Simulation summary

- WGeSi in I4mm, #107: LDA volume 14.0 Å³ per atom
- AgCuAl3 in P3m1, #156: PET-MAD-S 1.6 (machine-learned potential) volume 16.2 Å³ per atom
- InGaAl6P6As2 in Cm, #8: LDA volume 21.1 Å³ per atom
- GeO2 in P6322: r2SCAN volume 17.5 Å³ per atom [experiment: GeO2 (P42/mnm): volume 9.26 Å³/atom (diffraction)]
- ScCdGaC2 in P-4m2, #115: r2SCAN volume 15.6 Å³ per atom
- HfNb2VC4 in R3m: PBE volume 11.0 Å³ per atom
- gallium(III) telluride (Ga2Te3) in Cc, #9: PET-OMAD-S (machine-learned potential) volume 30.5 Å³ per atom
- yttrium fluoride (YF3) in Pm-3m, #221: PBE volume 21.0 Å³ per atom [experiment: YF3 (Pnma): volume 11.96 Å³/atom (diffraction)]
- Ti2WSi2Ge4 in C2, #5: PET-OMAD-S (machine-learned potential) volume 14.7 Å³ per atom
- Bi4ZnCdS8 in I-4, #82: PBE+D3 volume 26.2 Å³ per atom
- ferroelectric sodium nitrite: MACE-MPA-0+D3(BJ) (machine-learned potential) volume 13.3 Å³ per atom [experiment: volume 13.92 Å³/atom (diffraction)]
- ordered PbS0.5Te0.5 in R-3m, #166: PET-OMat-S (machine-learned potential) volume 31.0 Å³ per atom
- NaCuMoN2 in P-4m2, #115: PET-OMAD-S (machine-learned potential) volume 14.4 Å³ per atom
- xenotime-type lanthanum phosphate: PBEsol volume 13.6 Å³ per atom [experiment: LaPO4 (P21/c): volume 12.66 Å³/atom (diffraction)]
- MoPH in P-6m2, #187: CHGNet 0.3.0 (machine-learned potential) volume 11.3 Å³ per atom
- spinel hafnium(IV) nitride: PET-MAD-S 1.6 (machine-learned potential) volume 13.1 Å³ per atom [experiment: Hf3N4 (I-43d): volume 10.75 Å³/atom (diffraction)]
- zinc blende tin carbide: MACE-MPA-0 (machine-learned potential) volume 16.1 Å³ per atom
- NaSn2As2 in R-3m, #166: PBE volume 26.8 Å³ per atom [experiment: volume 25.55 Å³/atom (diffraction)]
- ordered Al0.75In0.25N in P3m1, #156: PBE+D3(BJ) volume 11.7 Å³ per atom
- SnPbSi4Ge6 in P1, #1: PET-OMat-S (machine-learned potential) volume 24.7 Å³ per atom
- ordered Hf0.5Ti0.5N in P-3m1, #164: MACE-MPA-0 (machine-learned potential) volume 11.0 Å³ per atom
- Al2InGaTe3Se in Immm: PET-OMat-S (machine-learned potential) volume 25.8 Å³ per atom
- θ-Al2O3 in C2/m: PBE volume 9.7 Å³ per atom [experiment: volume 9.37 Å³/atom (diffraction)]
- ScPb2NbO6 in Amm2, #38: PBEsol volume 13.7 Å³ per atom